Computed values

According to r2SCAN, tetragonal Ta3Te2 [No. 139] has a bulk modulus of 52 GPa. At the r2SCAN level, the (001) surface of orthorhombic Ni3B [No. 62] (without spin polarization) shows a surface formation energy of 2.54 J/m². At the a Pourbaix diagram (r²SCAN, with tabulated energies of ions and oxides) level, o-HfO2 [No. 29] (pH: 7) shows an aqueous decomposition free energy ΔG_pbx at 1.23 V and pH 7 of 0.00 eV atom⁻¹, a mole fraction of constituent elements other than O and H leached or evolved as gas at 1.23 V, pH 7 of 0.00 % and a volume of oxygen-bearing solid decomposition products relative to the original volume at 1.23 V and pH 7 of 0.0. According to r2SCAN, monoclinic Mo2Cr2LaSr3O12 [No. 6] has a formation energy per atom of -2.82 eV atom⁻¹. According to r2SCAN, tetragonal K3CrO8 [No. 121] (remark: the magnetic order is undecided) has a net magnetic moment μ of 0.08 Bohr magnetons per atom. According to r²SCAN+rVV10, monoclinic Sn16In31AgS16 [No. 3] has a calculated band gap of 0.15 eV. At the r²SCAN+rVV10 level, orthorhombic BiSnK2 [No. 57] shows a net magnetic moment μ of 0.00 Bohr magnetons per atom. Experiment gives Ta2N (phase not stated) a bulk modulus of 360 GPa. At the r²SCAN+rVV10 level, Ta2N [P-31m] shows a bulk modulus of 308 GPa. According to r2SCAN, orthorhombic Ga3Fe2Mn [No. 65] has an average volume per atom of 13.2 Å³/atom. At the r2SCAN level, interstitial He in Sc4SeS3 [Cmmm] shows a binding energy for single-He insertion of -2.18 eV, an excess volume of the cell with one added He atom over the pristine cell of 8.2 Å³ and a Δμ_tot of the cell upon incorporation of a single He atom of 0.00 μB. At the HSE06 level, orthorhombic Sn2Sb2Se5 [No. 62] shows a calculated lowest direct bandgap of 0.96 eV and a calculated band gap in the presence of spin-orbit coupling of 0.81 eV. At the r²SCAN, against HSE06's band edges level, the nickel interstitial (Ni_i) in cubic In4GeSe4 [No. 205] shows a donor ionization energy ΔED from the conduction band edge of 0.53 eV and an ionization energy of the deepest defect level, measured from the nearer band edge of 0.53 eV. According to HSE06, monoclinic FeSrTeO6 [No. 5] has a calculated band gap of 2.11 eV. According to r2SCAN, orthorhombic CrScC2 [No. 62] has an average volume per atom of 10.3 Å³/atom. According to the study of a defect in DD-RSH-CAM (with r²SCAN+rVV10's lattice and size correction), vanadium replacing germanium in monoclinic GeSeS [No. 14] has a DD-RSH-CAM acceptor transition level of the defect relative to the valence band maximum of 1.23 eV and a depth of the deepest CTL from the closest band edge (DD-RSH-CAM functional) of 1.23 eV. According to HSE06, as a correction to r²SCAN+rVV10, the (01-12) surface of rhombohedral ZrFeF6 [No. 148] has an ionisation potential at the HSE06 level of 6.66 eV and a HSE06 electron affinity of the most stable surface of 2.79 eV. At the r²SCAN+rVV10 level, monoclinic Ge3TeSe2 [No. 8] shows an average volume per atom of 24.6 Å³/atom. According to r²SCAN+rVV10, orthorhombic Bi2Ba3O [No. 55] has a modulus of rigidity of 19 GPa and a Young's modulus of 48 GPa. At the r2SCAN level, monoclinic ZnMg3O4 [No. 8] shows a density of 3.56 g/cm3, a formation energy ΔEcp relative to the most competing phases of 82 meV atom⁻¹ and a cohesive energy per atom of 4.80 eV atom⁻¹. According to r2SCAN, the (1-14) surface of triclinic Sn6Bi7PrO24 [No. 1] (remark: may be polar) has a surface formation energy of 0.98 J/m². At the r²SCAN+rVV10 level, orthorhombic PdEu2Ge [No. 38] shows a net magnetic moment μ of 3.55 Bohr magnetons per atom. According to r²SCAN+rVV10, monoclinic ZnSrGe2 [No. 11] has a net magnetic moment μ of 0.00 Bohr magnetons per atom. According to r²SCAN+rVV10, monoclinic SOF2 [No. 14] has an average volume per atom of 14.9 Å³/atom. At the PBEsol level, the (10-10) surface of hexagonal Pd6La2P3 [No. 189] shows a workfunction of 3.35 eV.